Calculated properties

Formula	Space group	System	Functional	Remark	Result	observed
Cs2AsBr5	I4mm	neutral V_Br center (site 1 of 2), simulation box of 32 atoms	r2SCAN	-	total spin moment ms of the cell 1 μB	-
Zr2MoRh	P4/mmm	W substituting for Mo, 1 in 8	PBEsol	-	energy of substitution 0.32 eV	-
Fr2ZnSe2	Ibam	Ga_Zn center, 1-in-6 replacement	r2SCAN	-	energy of substitution 1.25 eV	-
SrAu2Ga2Sn	P-3m1	-	PBEsol	-	atomic volume 22.0 Å³/atom	-
In5P3As2	R-3m	(11-20) surface, 7.8 Å film	LDA	-	calculated Eg 0.00 eV	In5P3As2 (alloy, F-43m): band gap = 0.93 eV (film, 4 K, photoluminescence)
CaHfN2	R-3m	-	WC	-	calculated Eg 0.42 eV	-
TiPt2Cu	I4/mmm	(100) surface, 5.8 Å film	PBEsol	-	calculated Eg 0.00 eV	-
dreyerite (BiVO4)	-	H_O center, 1-in-24 replacement	PBEsol	-	total spin moment ms of the cell 1 μB; maximum spin magnetic moment on a single atom 0.593 μB	-
KTiF2Cl2	P4/mmm	Na_K center, 1-in-4 replacement	vdW-DF-C09	-	DOS near EF (about ±0.4 eV) 0.407 states/eV per atom; DOS spin polarization near EF 96.40 %; total spin moment ms of the cell 3.994 μB; maximum spin magnetic moment on a single atom 0.912 μB	-
Sc2Cu2Sn	P4/mbm	(101) face, film 9.3 angstroms in thickness	HSE12s	doubtful: it includes the strain energy of another functional's geometry	γ_surf 1.44 J m-2	-
TaIrCoAl	P4mm	neutral Co_Ta center, relative to the pure elements, supercell of 32 atoms	AM05	doubtful: it includes the strain energy of another functional's geometry	E_f 0.65 eV	-
Ge5Si3C6	P1	neutral Ge_i center, relative to the pure elements, supercell of 28 atoms	HSE06	doubtful: it includes the strain energy of another functional's geometry	E_f 4.73 eV	-